{"compound": "V2NH", "space_group": "R-3m", "method": "DFT-r2SCAN", "bulk modulus K [GPa]": 272}
{"compound": "TiPo", "space_group": "P63/mmc", "method": "DFT-r2SCAN", "bulk modulus K [GPa]": 51}
{"compound": "MoBr2Cl2", "space_group": "Immm", "method": "r²SCAN+D4", "bulk modulus K [GPa]": 18}
{"compound": "Y(OH)2Cl", "space_group": "P21/m", "method": "r²SCAN+rVV10", "bulk modulus K [GPa]": 58}
{"compound": "P", "space_group": "C2/m", "method": "r²SCAN+rVV10", "bulk modulus K [GPa]": 9, "experiment": "P (A17 orthorhombic, Cmce): bulk modulus = 29.8 GPa (300 K, high-pressure powder XRD in diamond anvil cell)"}
{"compound": "Rb2SiS3", "space_group": "C2/m", "method": "r²SCAN+rVV10", "bulk modulus K [GPa]": 21}
{"compound": "ordered GeTe0.5Se0.5", "space_group": "R-3m", "method": "DFT-r2SCAN", "bulk modulus K [GPa]": 57, "experiment": "GeTe0.5Se0.5 (alloy, R3m): bulk modulus = 43 GPa (synchrotron powder XRD in a diamond anvil cell)"}
{"compound": "Er2RuIr3", "space_group": "P63/mmc", "method": "DFT-r2SCAN", "bulk modulus K [GPa]": 214}
{"compound": "c-BP", "method": "r²SCAN+rVV10", "bulk modulus K [GPa]": 171, "experiment": "bulk modulus = 173 GPa (zinc blende, elastic measurements)"}
{"compound": "Sc4TeS2", "space_group": "Cmcm", "method": "DFT-r2SCAN", "bulk modulus K [GPa]": 89}
{"compound": "SnWO4", "space_group": "Pnna", "method": "DFT-r2SCAN", "bulk modulus K [GPa]": 82, "experiment": "bulk modulus = 73.6 GPa (synchrotron powder XRD in a diamond-anvil cell)"}
{"compound": "Hg2ZnTeSe2", "space_group": "Cmc21", "method": "r²SCAN+rVV10", "bulk modulus K [GPa]": 52}
{"compound": "Fe3Sn2Ge3", "space_group": "P-1", "method": "DFT-r2SCAN", "bulk modulus K [GPa]": 77}
{"compound": "BeB12C2", "space_group": "R-3m", "method": "DFT-r2SCAN", "bulk modulus K [GPa]": 229}
{"compound": "Ba4Y2Fe2O11", "space_group": "Pmc21", "method": "DFT-r2SCAN", "bulk modulus K [GPa]": 102}
{"compound": "SrCa2O3", "space_group": "P-3m1", "method": "DFT-r2SCAN", "bulk modulus K [GPa]": 108}
{"compound": "AlB2-type YB2", "space_group": "P6/mmm", "method": "DFT-r2SCAN", "bulk modulus K [GPa]": 167}
{"compound": "Li2BeGeSe4", "space_group": "I-4", "method": "DFT-r2SCAN", "bulk modulus K [GPa]": 42}
{"compound": "CrMoO4", "space_group": "Cmmm", "method": "DFT-r2SCAN", "bulk modulus K [GPa]": 247}
{"compound": "Ag4HgGe2S7", "space_group": "Cc", "method": "DFT-r2SCAN", "bulk modulus K [GPa]": 51}
{"compound": "LiMgAs", "space_group": "F-43m", "method": "DFT-r2SCAN", "bulk modulus K [GPa]": 51}
{"compound": "TiVGaC", "space_group": "P63mc", "method": "DFT-r2SCAN", "bulk modulus K [GPa]": 172}
{"compound": "PaV3O6", "space_group": "R3", "method": "DFT-r2SCAN", "bulk modulus K [GPa]": 167}
{"compound": "PrMgRh", "space_group": "Pnma", "method": "r²SCAN+rVV10", "bulk modulus K [GPa]": 79}
{"compound": "Li2GeTeO6", "space_group": "R3", "method": "DFT-r2SCAN", "bulk modulus K [GPa]": 92}
{"compound": "Ga4V2O9", "space_group": "C2/m", "method": "r²SCAN+U", "bulk modulus K [GPa]": 180}
{"compound": "Zr2NiP2", "space_group": "P63/mmc", "method": "DFT-r2SCAN", "bulk modulus K [GPa]": 168}
{"compound": "HfGa2-type TiAl2", "method": "DFT-r2SCAN", "bulk modulus K [GPa]": 118}
{"compound": "Sm2PtGe2", "space_group": "C2/m", "method": "DFT-r2SCAN", "bulk modulus K [GPa]": 97}
{"compound": "Sr4V4O11", "space_group": "Pm", "method": "r²SCAN+U+rVV10", "bulk modulus K [GPa]": 148}
{"compound": "Fe3Zn4", "space_group": "P63/m", "method": "DFT-r2SCAN", "bulk modulus K [GPa]": 126}
{"compound": "Li2Nd3In4", "space_group": "C2/m", "method": "DFT-r2SCAN", "bulk modulus K [GPa]": 50}